First-principles data

HSE06 run on L12 Fe3Pt [Pm-3m] finished: largest on-site spin moment = 3.238 μ_B; vs experiment: ordered moment = 2.7 μB (for Fe)